* PdCu4 (space group I4/m), +0.75% uniaxial strain along [001]: r²SCAN+SOC volume 12.2 Å³ per atom [expt.: unstrained PdCu4 (P42/m): volume = 12.44 Å³/atom (diffraction)]